Computed values

We ran SOGGA on GaMn2Cr [Fm-3m, no. 225] (remark: doubtful) and found that its magnetization M is 0.26 Bohr magnetons per atom.

When Au2HfCa [P4/mmm, no. 123] is calculated with HSE06, the minimum optical phonon frequency ω_min at the Γ point (imaginary modes negative) is 66.52 1/cm.

We ran GGA-PBEsol on CdAg2SiTe4 [I-42m, no. 121] and found that its volume is 30.5 Å^3/atom.

When B2AsP [R3m, no. 160] (1 + 1 superlattice) is calculated with r²SCAN, the volume is 12.7 Å^3/atom.

When Mo3Nb2 [R-3m, no. 166] (at 2 GPa) is calculated with GGA-PBEsol, the electronic density of states near the Fermi level (within about 0.2 eV) is 0.576 states/eV per atom.

We ran LDA on Zn3CdS2Se2 [R3m, no. 160] and found that its theoretical energy gap is 0.64 eV.

We ran TASK on lithium thioindate (LiInS2) [P-3m1, no. 164] and found that its conduction-band effective mass is 0.46 mₑ.

When Zr3S2Se4 [P-3m1] (+2% biaxial strain in the (0001) plane) is calculated with SCAN+rVV10, the theoretical min. direct gap is 1.094 eV.

We ran HSE06 on Ti2PbCaO6 [Pmm2, no. 25] and found that its volume is 13.1 Å^3/atom.

When YLa3Se6 [P3m1, no. 156] is calculated with GGA-PBEsol (remark: without LO-TO splitting), the maximum zone-center phonon frequency (no LO-TO splitting) is 198 1/cm.

When In2CdSiO6 [R3, no. 146] (on the lattice of ZnIn2SiO6) is calculated with r²SCAN (remark: without LO-TO splitting), the maximum zone-center phonon frequency (no LO-TO splitting) is 771 1/cm.

When InCaGe [P6_3/mmc, no. 194] is calculated with GGA-PBEsol, the minimum optical phonon frequency ω_min at the Γ point (imaginary modes negative) is -64.74 1/cm.

We ran HSE06 on Cd4SbAsI2 [I-4, no. 82] and found that its volume is 36.5 Å^3/atom.

We ran HSE06 on LaScNi2Sn2 [P-3m1] (+0.75% shear strain between [11-20] and [0001]) and found that its minimum optical phonon frequency ω_min at the Γ point (imaginary modes negative) is 91.61 1/cm.

We ran LDA on Pt2Mo-type Ni2Mo and found that its enthalpy of formation is -0.13 eV per atom.

We ran r²SCAN+SOC on W3Ta2Ti [P4/mmm, no. 123] and found that its electronic density of states near the Fermi level (within about 0.2 eV) is 1.039 states/eV per atom.

We ran mBEEF on zirconium germanate (ZrGeO4) [Cmmm, no. 65] (-0.75% biaxial strain in the (010) plane) and found that its volume is 10.9 Å^3/atom. Experimentally, unstrained ZrGeO4 (I41/a) has a volume of 10.41 Å³/atom (diffraction).

When GaInAsSb [Cc, no. 9] is calculated with r²SCAN (remark: without LO-TO splitting), the maximum zone-center phonon frequency (no LO-TO splitting) is 246 1/cm.

When Ag2KPTe4 [I-42m, no. 121] is calculated with PBEsol+D3(BJ) (remark: doubtful: it relaxed to a cell whose proportions differ from the given one's by over 8%), the enthalpy of formation is -0.08 eV per atom.

We ran HSE06 on Zn3Rh6Nb2Hf [Immm, no. 71] and found that its volume is 14.7 Å^3/atom.

We ran GGA-PBEsol on Hf3SiC [Pm-3m, no. 221] and found that its electronic density of states near the Fermi level (within about 0.2 eV) is 0.702 states/eV per atom.

When SnCdAg2Br6 [R3, no. 146] (on the lattice of Na2CdSnBr6) is calculated with GGA-PBEsol (remark: without LO-TO splitting), the maximum zone-center phonon frequency (no LO-TO splitting) is 138 1/cm.

We ran rev-vdW-DF2 on Al2SSe2 [C2/m, no. 12] and found that its theoretical min. direct gap is 1.984 eV.

We ran r²SCAN on Sr3BaO4 [Pm-3m, no. 221] (-2% biaxial strain in the (001) plane) and found that its minimum optical phonon frequency ω_min at the Γ point (imaginary modes negative) is 10.98 1/cm.

When Mg5S3Se2 [Cm, no. 8] is calculated with r²SCAN, the lattice parameter a is 13.55 Å, the b-axis lattice constant is 4.084 Å, the c is 10.00 Å, the volumetric mass density is 2.593 g/cm3, the ⟨dNN⟩ is 2.475 Å and the conventional-cell β is 119.6 deg.

When K3Ag3BiP [R3m] is calculated with r²SCAN, the ε∞ (isotropic average) is 7.568 and the isotropically averaged refractive index n(λ → ∞) is 2.751.

We ran rVV10 on N [C2221] (at 2 GPa) (remark: doubtful: two programs disagree under rVV10) and found that its minimum optical phonon frequency ω_min at the Γ point (imaginary modes negative) is 55.34 1/cm.

We ran PET-OMAD-S (machine-learned potential) on Ga2Al3Sb5 [C2] and found that its elastic Debye temperature θD is 262.1 K.

We ran r²SCAN on TaLiS3 [R3c, no. 161] and found that its volume is 19.2 Å^3/atom.

When KCsO2Cl [Cm, no. 8] is calculated with HSEsol+SOC (remark: doubtful: the average over energy may be far from the value at the Fermi level itself, and can even change the other way), the electronic density of states near the Fermi level (within about 0.4 eV) is 0.506 states/eV per atom.

We ran HSE06 on ZrMgN2 [R-3m, no. 166] and found that its theoretical energy gap is 2.02 eV.

We ran GGA-PBEsol on δ′-niobium nitride (+0.75% uniaxial strain along [1-100]) and found that its minimum optical phonon frequency ω_min at the Γ point (imaginary modes negative) is 173.2 1/cm.